Calculated properties

| Formula | Symmetry | experimental value | Functional | Remark | Result |
|---|---|---|---|---|---|
| cesium hexafluorohafnate | P-3m1 | - | BLYP | without LO-TO splitting | highest zone-center phonon frequency 546 cm-1 |
| antifluorite lithium telluride | Fm-3m | volume 22.93 Å³/atom (diffraction) | BEEF-vdW | - | volume 23 Å³/atom |